First-principles data

formula & space group & case & experiment & functional & remark & result \\
\hline
trigonal CdHgPCl & P3m1, no. 156 & - & - & AM05 & - & enthalpy of formation -0.2 eV per atom \\
hexagonal Zn$_{4}$InGaO$_{7}$ & P6$_{3}$/mmc, no. 194 & - & - & GGA-PBEsol & doubtful: it includes the strain energy of another functional's geometry & enthalpy of formation -1.6 eV per atom \\
trigonal MoVS$_{4}$ & P$\bar{3}$m1, no. 164 & ε_[1$\bar{1}$00] = -0.5%, uniaxial & - & DFT-LDA & - & magnetization M 0.0 μB per atom \\
rhombohedral PbHfO$_{2}$ & R3m, no. 160 & - & - & r2SCAN meta-GGA & doubtful: it includes the strain energy of another functional's geometry & enthalpy of formation -2.1 eV per atom \\
InTe & - & freestanding sheet & - & PET-OMat-S (machine-learned potential) & without LO-TO splitting & ω$_{max}$(Γ) 193 cm^-1 \\
TmN & Fm-3m & +3.6% shear strain between [001] and [110] & - & GGA-PBE & - & average nearest-neighbor distance 2.413 Å; smallest first-neighbour distance of nitrogen 2.413 Å; distance from nitrogen to the furthest atom in its first coordination sphere 2.413 Å \\
rock salt GaAs & - & - & GaAs (F-43m): volume 22.59 Å³/atom (diffraction) & MACE-MPA-0 (machine-learned potential) & - & volume 19 Å3/atom \\
Cs2PbO3 & Cmc21 & - & - & HSE06@PBE & - & theoretical direct band gap 3.003 eV \\
cubic NiTi$_{2}$ & Fm$\bar{3}$m, no. 225 & - & NiTi2 (Fd-3m): volume 14.94 Å³/atom (diffraction) & EAM (force field) & - & volume 18 Å3/atom \\
GeBiInTe$_{4}$ & - & freestanding sheet, -0.5% equibiaxial in-plane strain & - & GGA-PBE & - & theoretical direct band gap 0.706 eV \\
trigonal IrCuAl$_{2}$ & P3m1, no. 156 & - & - & DFT-LDA & - & theoretical VBM–CBM gap 0.0 eV \\
trigonal LiAg$_{2}$O$_{6}$ & P321, no. 150 & in the unit cell of LiAg$_{2}$F$_{6}$ & - & GGA-PBE & - & N(E) within ~0.2 eV of E$_{F}$ 1.556 states/eV per atom \\